DFT results

Task: estimate the rev-vdW-DF2 result for Br1 S1 Sb1 in No. 62.
Answer: average volume per atom 26.8 Å³ per atom
When Br1 S1 Sb1 (Pnma) is measured, the volume is 26.75 Å³/atom (diffraction).